3R-tungsten(IV) sulfide (space group R3m, no. 160), +1.2% uniaxial strain along [1-100] / GFN1-xTB (tight binding) (remark: doubtful: it relaxed to a cell whose proportions differ from the given one's by over 8%) / cell volume per atom: 17.1 Å³ per atom; vs lab value: unstrained WS2 (R3m): volume = 17.74 Å³/atom (diffraction)
KBiSSe (space group R3m, no. 160) / GGA-PBEsol (remark: doubtful) / harmonic mean of the directional hole effective masses: 1.574 m_e
ordered K0.5Li0.5BeP (space group P-3m1, no. 164) / GGA-PBEsol / cell volume per atom: 16.6 Å³ per atom
ordered Cd0.75Hg0.25SnS (space group Cm, no. 8) / GGA-PBEsol / formation energy per atom: -0.22 eV/atom
TiPtZn (space group Cmcm, no. 63), on the lattice of HfPtZn / r²SCAN / mean nearest-neighbor separation: 2.669 Å / average Ti-site bond length (15 nearest neighbors): 3.080 Å
Ag2HgGeTe4 (space group I-42m, no. 121) / r²SCAN / formation energy per atom: -0.12 eV/atom
Ba2As (space group I4/mmm, no. 139) / LDA / formation energy per atom: -0.93 eV/atom
ordered ZnSe0.5Te0.5 (space group R3m, no. 160) / r²SCAN / cell volume per atom: 25.6 Å³ per atom
Li2GeSe2Te (space group Imm2, no. 44), +1.5% biaxial strain in the (001) plane / GGA-PBEsol / theoretical minimum direct energy gap: 1.016 eV
Cs2MgH4 (space group I4/mmm), +1.6% uniaxial strain along [100] / HSE / lowest zone-center optical phonon frequency (negative if imaginary): 59.90 cm-1
Nb3Te2 (space group I4/mmm, no. 139), -2% biaxial strain in the (001) plane / HSE06+D3(BJ) / lowest zone-center optical phonon frequency (negative if imaginary): 63.56 cm-1
RhCuAl (space group P-3m1, no. 164) / rVV10 / density of electronic states g(E) within roughly 0.2 eV on either side of the Fermi level: 0.496 states/eV per atom